We ran DFT-r2SCAN on Ba2Au3Zn4Ge (#115) and found that its lattice constant a is 4.610 Å and its lattice constant c is 10.56 Å. We ran DFT-r2SCAN on the Mg_{Cd} defect (site 1 of 2) in CdHgSSe (#6) (1 in 8) and found that its lattice constant a is 6.936 Å, its lattice constant b is 4.260 Å, its lattice constant c is 7.376 Å, its mean distance from the doped site to its 4 nearest neighbours is 2.520 Å and its change in volume per atom is -0.626 %. When BeP2 (#15) is calculated with DFT-HSE06, the lattice constant a is 10.01 Å, the lattice constant b is 10.01 Å, the lattice constant c is 7.900 Å and the β of the conventional cell is 108.4 °. We ran DFT-r2SCAN on MoIr3 (P63/mmc) and found that its lattice constant a is 5.510 Å and its lattice constant c is 4.397 Å. Experimentally, MoIr3 (P63/mmc) has a = 5.487, c = 4.385 Å (MgCd3 type). When CsVSe3 (#20) is calculated with DFT-r2SCAN, the lattice constant a is 7.651 Å, the lattice constant b is 13.31 Å and the lattice constant c is 5.750 Å. When LaZnAl2Si (I4mm) is calculated with DFT-r2SCAN, the lattice constant a is 4.256 Å and the lattice constant c is 10.71 Å. We ran DFT-HSE06 on the Cs_{Rb} defect in RbPO2H2 (#62) (12.5% Cs) and found that its lattice constant a is 8.247 Å, its lattice constant b is 6.450 Å, its lattice constant c is 7.769 Å, its mean distance from the doped site to its 13 nearest neighbours is 3.315 Å and its change in volume per atom is 1.580 %. We ran DFT-r2SCAN on the Pd_{Ag} defect (site 1 of 3) in Sr2Ag4SnGe3 (#21) (1 in 12) and found that its lattice constant a is 6.260 Å, its lattice constant b is 6.282 Å, its lattice constant c is 11.40 Å, its mean distance from the doped site to its 4 nearest neighbours is 2.537 Å and its change in volume per atom is -0.631 %. When the Se_{S} defect in CsYbS2 (#194) (1 in 16) is calculated with DFT-r2SCAN, the lattice constant a is 4.069 Å, the lattice constant c is 16.03 Å, the mean distance from the doped site to its 3 nearest neighbours is 2.851 Å and the change in volume per atom is 0.807 %. We ran DFT-HSE06 on the Cd_{Fe} defect in CaFeSbO5 (#15) (1 in 4) and found that its lattice constant a is 6.795 Å, its lattice constant b is 9.303 Å, its lattice constant c is 7.427 Å, its mean distance from the doped site to its 4 nearest neighbours is 2.107 Å and its change in volume per atom is 2.292 %. We ran DFT-r2SCAN on Al substituting for Ge in HgGeSb2 (I-42d) (1 in 10) and found that its lattice constant a is 6.375 Å, its lattice constant c is 12.40 Å, its mean distance from the doped site to its 4 nearest neighbours is 2.668 Å and its change in volume per atom is -0.122 %. We ran DFT-PBEsol on the Mn_{Fe} defect (site 2 of 2) in Fe3Pt4Cu (#123) (16.7% Mn) and found that its lattice constant a is 2.705 Å, its lattice constant c is 14.67 Å, its mean distance from the doped site to its 12 nearest neighbours is 2.669 Å and its change in volume per atom is 0.357 %. We ran DFT-r2SCAN on HfCuZn (#189) and found that its lattice constant a is 6.794 Å, its lattice constant c is 3.514 Å, its density is 10.90 g/cm³, its mean distance to the nearest neighbour is 2.572 Å and its shortest distance between two atoms is 2.477 Å. When Y substituting for Ca in CaC2N2S2 (C2/c) (25% Y) is calculated with DFT-r2SCAN, the lattice constant a is 9.757 Å, the lattice constant b is 6.359 Å, the lattice constant c is 7.673 Å, the mean distance from the doped site to its 4 nearest neighbours is 2.409 Å and the change in volume per atom is -1.813 %. When MgPd3In3 (#166) is calculated with DFT-r2SCAN, the lattice constant a is 9.114 Å and the lattice constant c is 5.553 Å. We ran r2SCAN+D3(BJ) on Mo3VS6Se2 (#8) and found that its lattice constant a is 25.21 Å, its lattice constant b is 3.204 Å and its lattice constant c is 5.557 Å. When SnGeO4 (#47) is calculated with DFT-HSE06, the lattice constant a is 3.032 Å, the lattice constant b is 6.487 Å, the lattice constant c is 6.532 Å, the density is 6.601 g/cm³, the mean distance to the nearest neighbour is 1.941 Å and the shortest distance between two atoms is 1.889 Å. We ran DFT-r2SCAN on Al substituting for Sn in Ti2NbSn (Fm-3m) (1 in 8) and found that its lattice constant a is 6.559 Å, its mean distance from the doped site to its 8 nearest neighbours is 2.787 Å and its change in volume per atom is -0.711 %. When 1T-VS2 (#164) is calculated with rVV10, the lattice constant a is 3.243 Å, the lattice constant c is 5.816 Å, the density is 3.607 g/cm³, the mean distance to the nearest neighbour is 2.374 Å and the mean distance from S to its 3 nearest neighbours is 2.374 Å. Experimentally, it has a = 3.22 Å. We ran DFT-r2SCAN on Au9Ag2Sn (#123) and found that its lattice constant a is 4.155 Å and its lattice constant c is 12.49 Å. When Al substituting for As (next to 3 Pd and 6 Y) in YPdAs (P31m) (1 in 9) is calculated with DFT-r2SCAN, the lattice constant a is 7.091 Å, the lattice constant c is 4.028 Å, the mean distance from the doped site to its 9 nearest neighbours is 2.829 Å and the change in volume per atom is 0.935 %. We ran DFT-r2SCAN on K2NaCoN6O12 (#202) and found that its lattice constant a is 10.17 Å. We ran DFT-HSE06 on the N_{O} defect (site 2 of 8) in SiO2 (#12) (1 in 24) and found that its lattice constant a is 10.43 Å, its lattice constant b is 15.10 Å, its lattice constant c is 9.007 Å, its mean distance from the doped site to its 2 nearest neighbours is 1.694 Å and its change in volume per atom is 0.918 %. We ran DFT-PBEsol on the Cd_{Pd} defect (site 2 of 3) in Ba2Pd4SbBi3 (#21) (1 in 12) and found that its lattice constant a is 6.853 Å, its lattice constant b is 6.850 Å, its lattice constant c is 10.87 Å, its mean distance from the doped site to its 4 nearest neighbours is 2.918 Å and its change in volume per atom is 1.276 %. We ran DFT-r2SCAN on Ga substituting for Ge (site 1 of 7) in Sn5Ge7 (P3m1) (1 in 21) and found that its lattice constant a is 4.252 Å, its lattice constant c is 21.32 Å, its mean distance from the doped site to its 4 nearest neighbours is 2.536 Å and its change in volume per atom is -0.107 %. We ran DFT-HSE06 on K2MnHgCl6 (P-1) (remark: not the ground state) and found that its lattice constant a is 6.941 Å, its lattice constant b is 7.450 Å, its lattice constant c is 7.134 Å, its density is 3.304 g/cm³, its mean distance to the nearest neighbour is 2.605 Å and its shortest distance between two atoms is 2.428 Å. When the Lu_{Y} defect (site 2 of 2) in Y3GeTe2 (#12) (1 in 18) is calculated with DFT-r2SCAN, the lattice constant a is 7.428 Å, the lattice constant b is 12.85 Å, the lattice constant c is 7.506 Å, the mean distance from the doped site to its 6 nearest neighbours is 3.026 Å and the change in volume per atom is -0.320 %. We ran DFT-r2SCAN on the Mg_{Ag} defect in a sheet of AgAuCl4 (1 in 6) and found that its lattice constant a is 4.109 Å, its lattice constant b is 13.04 Å, its height between the outermost atoms is 3.232 Å, its mean distance from the doped site to its 4 nearest neighbours is 2.514 Å and its change in area per atom is -1.337 %. When Mg substituting for In in Ag7In (Fm-3m) (1 in 4) is calculated with DFT-r2SCAN, the lattice constant a is 8.274 Å, the mean distance from the doped site to its 12 nearest neighbours is 2.900 Å and the change in volume per atom is -0.525 %. When Pd3CuZn (Cmcm) is calculated with DFT-r2SCAN, the lattice constant a is 4.097 Å, the lattice constant b is 16.48 Å, the lattice constant c is 4.100 Å, the density is 10.75 g/cm³, the mean distance to the nearest neighbour is 2.581 Å and the shortest distance between two atoms is 2.574 Å. When YMnAlS4 (#74) is calculated with DFT-r2SCAN (remark: not the ground state), the lattice constant a is 7.485 Å, the lattice constant b is 7.562 Å and the lattice constant c is 10.57 Å. When the B_{Ge} defect in Sr3GeO5 (#140) (1 in 4) is calculated with DFT-r2SCAN, the lattice constant a is 6.858 Å, the lattice constant c is 10.96 Å, the mean distance from the doped site to its 4 nearest neighbours is 1.514 Å and the change in volume per atom is -3.072 %.